[vdW-DF3-opt2] Ga3Sc5 (P63/mcm): formation energy = -0.54 eV atom⁻¹ [measured: formation enthalpy = -475.2 kJ/mol, or -0.6156 eV/atom (powder, 298 K, direct synthesis calorimetry)]
[PET-MAD, harmonic, on a structure that the potential relaxed and DFT didn't] lead(II) fluoride (Fm-3m) (remark: without LO-TO splitting): highest optical phonon frequency at Γ = 253 1/cm [measured: highest zone-centre phonon = 257 cm⁻¹ (300 K, Raman scattering)]
[optB86b-vdW] filled skutterudite Ru4CeP12: formation energy = -0.72 eV atom⁻¹
[LAK] Hg3Tl2Se4 (C2/c): atomic volume = 32.9 A^3/atom [measured: volume = 27.26 Å³/atom (293 K, diffraction)]
[BLYP] BiSbTeSe2 (R3m) (remark: it relaxed far from the starting structure): electronic dielectric constant = 11.1 [measured: BiSbTeSe2 (alloy, R-3m): electronic permittivity = 35 (in the basal plane, infrared reflectance and interference fringes)]
[r²SCAN+D3] Pb2RbCl5 (P21/c): unit-cell edge length a = 8.975 angstrom, lattice constant b = 7.966 angstrom, unit-cell edge length c = 12.502 angstrom, interaxial angle β = 90.13 deg
[DFT-PBEsol] gamma-CuTi-type AgZr: atomic volume = 19.4 A^3/atom [measured: volume = 19.85 Å³/atom (diffraction)]
[optB88-vdW] AuRbI3 (C2/m): atomic volume = 40.5 A^3/atom [measured: volume = 40.85 Å³/atom (295 K, diffraction)]
[AM05] SnSr2S3F2 (Pnma): unit-cell edge length a = 5.932 angstrom, lattice constant b = 18.893 angstrom, unit-cell edge length c = 5.944 angstrom [measured: a = 5.936, b = 18.842, c = 5.949 Å (diffraction, on the paper's own axes)]
[DFT-r2SCAN] Ga3Rh (P42/mnm): formation energy = -0.43 eV atom⁻¹ [measured: formation enthalpy = -179 kJ/mol (by direct synthesis calorimetry)]
[HSEsol] ferroelectric sodium nitrite: theoretical band gap = 4.45 eV [measured: optical gap = 3.22 eV (77 K, optical absorption onset)]
[AM05] brucite magnesium hydroxide (P-3m1): atomic volume = 8.1 A^3/atom [measured: volume = 8.15 Å³/atom (diffraction)]
[evGW0] Al4BaSe7 (Pc), geometry: r2SCAN-rVV10: theoretical band gap = 4.30 eV
[PET-MAD, Reuss's bound at 300 K, on a structure that the potential relaxed and DFT didn't] barium magnesium fluoride (Cmc21): bulk elastic modulus = 57 GPa [measured: bulk modulus = 60.65 GPa (orthorhombic, 293 K, adiabatic, Hill average of measured single-crystal constants, ultrasonic pulse)]
[DFT-r2SCAN] infinite-layer NiLaO2: unit-cell edge length a = 3.955 angstrom, unit-cell edge length c = 3.359 angstrom [measured: a = 3.958, c = 3.363 Å (infinite-layer tetragonal, 300 K, powder XRD)]
[AM05] Mo3Zn2O8 (P63mc): atomic volume = 10.9 A^3/atom [measured: volume = 11.03 Å³/atom (293 K, diffraction)]